Simulation summary

* Mg4Ni in I4/m, compare: mixture: GGA-PBEsol volume calculated with the PBEsol functional 18.51 Å³ per atom, PBEsol formation energy -0.056 eV atom⁻¹
* Ni4P2Ti in P4_2/mnm, compare: elements: GGA-PBEsol volume calculated with the PBEsol functional 11.40 Å³ per atom, PBEsol formation energy -0.781 eV atom⁻¹, largest atomic magnetic moment calculated with the PBEsol functional 0.00 μ_B
* Zr2CuSb3 in P-4m2, compare: mixture: GGA-PBEsol volume calculated with the PBEsol functional 21.40 Å³ per atom, PBEsol formation energy -0.517 eV atom⁻¹ [experiment: volume = 22.51 Å³/atom (diffraction)]
* PtSSb in P2_13, compare: mixture: GGA-PBEsol volume calculated with the PBEsol functional 19.65 Å³ per atom, PBEsol formation energy -0.447 eV atom⁻¹
* C3Hf4Pd in R-3m, compare: mixture: GGA-PBEsol volume calculated with the PBEsol functional 13.83 Å³ per atom, PBEsol formation energy -0.888 eV atom⁻¹